First-principles data

DFT (r2SCAN) predicts that TiMn2 (Fd-3m) (remark: doubtful) has a mean density of states in a window of roughly ±0.4 eV centred on EF of 0.740 states/eV per atom, a spin polarization P close to the Fermi level of 51.93 % and a maximum local spin moment of 1.788 Bohr magnetons. AM05 gives a sheet of Zr12PS19Te4 (remark: doubtful) a work function Φ of 5.98 eV. DFT-PBEsol predicts that Y4AgZn (P4/mmm) has an incompressibility of 55 GPa. hybrid DFT (HSE06) predicts that V2O5 (P-1) (remark: doubtful: it relaxed to a cell whose proportions differ from the given one's by over 8%) has a V/N of 13.6 Å³/atom. Experimentally, V2O5 (Pmmn) has a volume of 12.91 Å³/atom (diffraction).